optB88-vdW predicts that Sr2Rh [Fm-3m, #225] has a density of states within about 0.2 eV of the Fermi level of 0.917 states/eV per atom and a mean Fermi velocity of 3.481 10⁵ m/s. CHGNet 0.3.0 (machine-learned potential) gives PbSnTe2 [R3m] (-2.4% uniaxial strain along [1-100]) a volume of 34.3 Å³/atom. HISS predicts that ordered Zr0.5Ti0.5Si [P2_1/m, #11] has a density of states within about 0.2 eV of the Fermi level of 0.170 states/eV per atom. PET-OMat-S (machine-learned potential) gives Hg2Zn5STe6 [R3m, #160] (remark: without LO-TO splitting) a top optical phonon of 288 cm-1. MS0 gives ScRuRhGa [F-43m, #216] a density of states within about 0.2 eV of the Fermi level of 0.609 states/eV per atom and a mean Fermi velocity of 4.565 10⁵ m/s. r2SCAN gives MgZn3S2Te2 [C2] a mean electronic relative permittivity of 6.132 and a long-wavelength refractive index (mean over directions) of 2.476. PBEsol gives MgNiP [I4/mmm] a volume of 13.9 Å³/atom. r2SCAN predicts that In2GaPSb2 [P3m1, #156] has a density of 5.321 g/cm³, a mean distance to the nearest neighbour of 2.641 Å, a lattice constant a of 4.382 Å, a lattice constant c of 21.54 Å and a mean distance from the P site to its 4 nearest neighbours of 2.620 Å. PBEsol+D3 gives Ca4MgTe3S2 [Imm2, #44] (remark: doubtful: it includes the strain energy of another functional's geometry) an energy of formation of -1.68 eV/atom. PBEsol gives ordered Ra2SrSe1.5S1.5 [C2, #5] a mean distance from S to its 6 nearest neighbours of 3.207 Å and a mean distance from Se to its 6 nearest neighbours of 3.263 Å. PET-OMAD-S (machine-learned potential) gives Au2Hg2Sc2TeS5 [P1] a bulk modulus of 28 GPa. SevenNet-0 (machine-learned potential) gives ordered Mg0.5Cd0.5O [I-42d, #122] a volume of 14.5 Å³/atom. HISS gives ordered In0.5Ga0.5S [P3m1, #156] a calculated smallest direct gap of 2.375 eV. r2SCAN+SOC predicts that Lu3HfPd4 [Cm, #8] (+1.6% [001] uniaxial strain) has a calculated band gap of 0.00 eV. PET-OMat-S (machine-learned potential) predicts that Nd2PtCu [Amm2, #38] (remark: without LO-TO splitting) has a top optical phonon of 142 cm-1. r2SCAN+D3(BJ) predicts that PoSe2 [P-1, #2] has a volume of 29.3 Å³/atom. TASK predicts that SrMoF6 [R-3, #148] has a net moment of 0.25 μB/atom. PBEsol predicts that LiCa2PSe [P4/mmm] (-1.5% biaxial strain in the (001) plane) (remark: doubtful) has a mean electronic relative permittivity of 7.202 and a long-wavelength refractive index (mean over directions) of 2.684. PBEsol+SOC gives orthorhombic CuGeO3 [Pmma] (+0.5% biaxial strain in the (001) plane) (remark: not the ground state) a net moment of 0.20 μB/atom. r2SCAN gives InGa3BNP4 [Cm, #8] a volume of 17.4 Å³/atom. r2SCAN gives WCu5Al4 [P4/mmm, #123] a calculated band gap of 0.00 eV. r2SCAN predicts that CsLaCdTe3 [Cmcm, #63] has a volume of 41.0 Å³/atom. In the lab, it shows a volume of 39.28 Å³/atom (293 K, diffraction). PBEsol predicts that ordered ZnGe0.5Si0.5N2 [I-42m, #121] (-3% [001] uniaxial strain) has a volume of 10.6 Å³/atom. PBEsol gives Rb2PdF3Br [Amm2, #38] a volume of 22.4 Å³/atom.